MgP₂Si₃ (I4̄m2, tetragonal)
functional: DFT-r2SCAN
bulk modulus K: 84 GPa

AlNb₆Pt (Pm3̄, cubic)
functional: DFT-r2SCAN
bulk modulus K: 192 GPa

Ge₁₂In₃K₃Si₈ (Pm3̄n, cubic)
functional: DFT-r2SCAN
bulk modulus K: 62 GPa

Al₃Ta₃Ti (P6̄m2, hexagonal)
functional: DFT-r2SCAN
bulk modulus K: 166 GPa

InO₆Sb₃ (C2, monoclinic)
functional: r2SCAN+rVV10
bulk modulus K: 63 GPa

HfO₆Te₂ (R3̄, rhombohedral)
functional: r2SCAN+rVV10
bulk modulus K: 17 GPa

AcBeSi (P63/mmc)
functional: DFT-r2SCAN
bulk modulus K: 75 GPa

GeIn₂LiSb (R3m, rhombohedral)
functional: r2SCAN+rVV10
bulk modulus K: 48 GPa

Li4IrH5 (I4/m)
functional: DFT-r2SCAN
bulk modulus K: 51 GPa

CaN₄Ti₃ (R3̄m, rhombohedral)
functional: DFT-r2SCAN
bulk modulus K: 238 GPa

Al₅C₉Zr₆ (P6₃/mmc, hexagonal)
functional: r2SCAN+rVV10
bulk modulus K: 205 GPa

Au₃Cu₂K (P6/mmm, hexagonal)
functional: DFT-r2SCAN
bulk modulus K: 90 GPa

Al₂B₃Lu₃O₁₂ (Ia3̄d, cubic)
functional: DFT-r2SCAN
bulk modulus K: 239 GPa

nickel ditelluride (Pnma, orthorhombic)
functional: DFT-PBEsol
bulk modulus K: 76 GPa
observed: NiTe2 (P-3m1): bulk modulus = 53.3 GPa (synchrotron powder XRD at room temperature)

C₄NTi₄V (I4/m, tetragonal)
functional: DFT-r2SCAN
bulk modulus K: 269 GPa

RbK2Bi2InS6 (P-3m1)
functional: r2SCAN+rVV10
bulk modulus K: 47 GPa

CaHgO2 (R-3m)
functional: DFT-r2SCAN
bulk modulus K: 77 GPa

LaLiMg₂ (Cmcm, orthorhombic)
functional: DFT-r2SCAN
bulk modulus K: 32 GPa

copper monoselenide (P3̄m1, trigonal)
functional: DFT-r2SCAN
bulk modulus K: 74 GPa

LiO₆ScTi₂ (R3, rhombohedral)
functional: DFT-r2SCAN
bulk modulus K: 152 GPa

Pt₁₆S₁₅Sn₁₆ (P1, triclinic)
functional: DFT-r2SCAN
bulk modulus K: 117 GPa

Re2Fe3Si8 (I41/a)
functional: DFT-r2SCAN
bulk modulus K: 217 GPa

CuK₂NpO₆ (I4/m, tetragonal)
functional: r2SCAN+U
bulk modulus K: 58 GPa

dizirconium silicide (I4/mcm, tetragonal)
functional: DFT-PBEsol
bulk modulus K: 135 GPa